Simulation summary

| Formula | Symmetry | System | Theory | Remark | Result | measured |
|---|---|---|---|---|---|---|
| orthorhombic Bi2Se3 | Pnma | (001) surface, 11.4 Å film | GGA-PBE | - | electron affinity 4.2 eV | - |
| SnSiS2Se2 | No. 5 | Ga_{Si} defect, under +3% of biaxial strain in the (001) plane ({110} on the underlying tetragonal axes), 1 in 5 | GGA-PBE | doubtful: it includes the strain energy of another functional's geometry | substitution energy E_sub 1.0 eV | - |
| ordered In0.4Al0.6P(1 0 0) surface | No. 44 | 8.0 Å film | GGA-PBEsol | - | average nearest-neighbor distance ⟨d_NN⟩ 2.379 Å; distance between the top and bottom atomic planes of the slab 6.612 Å; smallest interatomic separation 2.324 Å | - |
| ZrTaC2 | R-3m | - | LDA | - | density of states within about 0.2 eV of the Fermi energy 0.285 states/eV per atom; avg. Fermi velocity v_F 7.187 10⁵ m/s | - |
| Fe3Co2Ni | No. 123 | - | MEAM (force field) | - | minimum optical phonon frequency ω_min at the Γ point (imaginary modes negative) 149.2 cm^-1 | - |
| MoPt(0 0 1) surface | No. 51 | 4.9 Å film | EAM (force field) | - | surface energy 2.0 J/m^2 | - |
| NaBiTiSnO6 | No. 146 | - | GGA-PBEsol | - | atomic volume 12 Å³/atom | - |
| NiSi2 | Fm-3m | (111) surface, 15.6 Å film | rev-vdW-DF2 | - | density of states within about 0.2 eV of the Fermi energy 0.315 states/eV per atom | - |
| Cu2TlSe2 | I4/mmm | - | BLYP | - | density of states within about 0.2 eV of the Fermi energy 0.458 states/eV per atom | - |
| rock-salt YSb | - | - | MACE-MPA-0 (machine-learned potential) | - | atomic volume 30 Å³/atom | volume = 29.28 Å³/atom (diffraction) |
| CsTlSnCl6 | No. 216 | - | GGA-PBEsol | - | electron band mass 0.49 m_e | - |
| Ge2SSe | Pmc21 | - | optB86b-vdW | - | calculated minimum direct energy gap 1.271 eV | Ge2SSe (alloy, Pnma): smallest direct gap = 1.38 eV (polarised absorption and photoreflectance) |
| MgCdIn4O8 | No. 216 | H_{O} defect (next to 1 Cd and 3 In), 6.25% H | GGA-PBEsol | - | cell parameter a 9.117 Å; avg. dopant–NN distance (4 neighbors) 2.247 Å; change in average atomic volume 0.923 % | - |
| CoAgAl2 | - | (110) film, about 8 Å thick (on the ordered crystal's own axes) | WC | - | calculated band-gap energy 0.0 eV | - |
| HfSnO4(0 1 0) surface | No. 65 | 6.9 Å film | PET-OMat-S (machine-learned potential) | - | surface energy 0.9 J/m^2 | - |
| Cs4Ba3Na5 | No. 38 | - | GGA-PBEsol | - | formation enthalpy 0.0 eV/atom | - |
| AlH3(11-20) surface | No. 167 | 8.8 Å film | HSE | - | calculated minimum direct energy gap 3.686 eV | bulk AlH3 (R-3c): optical gap = 3.72 eV (powder, UV-vis diffuse reflectance absorption edge) |
| 1T-PtTe2 | - | - | GGA-PBE | - | density of states within about 0.4 eV of the Fermi energy 0.382 states/eV per atom | - |
| rock-salt MgSe(0 0 1) surface | No. 225 | 10.9 Å film | r²SCAN | - | calculated band-gap energy 2.7 eV | bulk MgSe (zinc blende, F-43m): band gap = 4.05 eV (300 K) |
| SrMg2FeH8(10-10) surface | No. 164 | 7.8 Å film | GGA-PBE | doubtful | ionization potential 4.0 eV | - |
| TiV2MoO10 | No. 99 | Cl_{O} defect (next to 1 V), 5% Cl | GGA-PBE | - | cell parameter a 6.710 Å; unit-cell parameter c 4.487 Å; average distance from the dopant site to its nearest neighbor 2.262 Å; change in average atomic volume 2.341 % | - |
| Ta2SSe3 | R3m | sheet, 1 layer | PBE+D3(BJ) | - | density of states within about 0.2 eV of the Fermi energy 0.760 states/eV per atom | - |
| Ga2LuScO6 | No. 8 | - | r²SCAN | doubtful: it includes the strain energy of another functional's geometry | alloy formation enthalpy from the Cm parent compounds GaLuO3 and GaScO3 -12.94 meV atom⁻¹ | - |
| TaSnSe4 | No. 10 | freestanding sheet, 2 layers | r²SCAN+rVV10 | - | Fermi-level density of states 0.423 states/eV per atom | - |
| In2PBi(11-20) surface | No. 160 | 4.4 Å film | GGA-PBE | - | calculated minimum direct energy gap 1.548 eV | - |
| pyrite-type CuSe2(0 0 1) surface | - | 9.1 Å film | GGA-PBEsol | - | density of states within about 0.2 eV of the Fermi energy 0.664 states/eV per atom | - |
| Al2InGaSb4 | No. 111 | - | revPBE+D3(BJ) | - | calculated band-gap energy 0.4 eV | - |
| HfSSe | P3m1 | - | PBE0@PBE | - | calculated minimum direct energy gap 3.211 eV | - |
| TaSiC2 | No. 186 | Vac_{C}⁰ defect (next to 1 Si and 3 Ta), 32-atom cell, from the pure elements | PET-OMat-S (machine-learned potential) | - | formation energy E_f 0.8 eV | - |
| CaSb2 | No. 11 | - | PET-OMat-S (machine-learned potential) | - | atomic volume 29 Å³/atom | - |
| SnSi2Ge3 | No. 44 | - | GGA-PBE | - | G_H 45.43 GPa; Hill Young's modulus E_H 110.1 GPa | - |
| CuInO2(11-20) surface | No. 156 | 5.1 Å film | revPBE | - | surface energy 0.6 J/m^2 | - |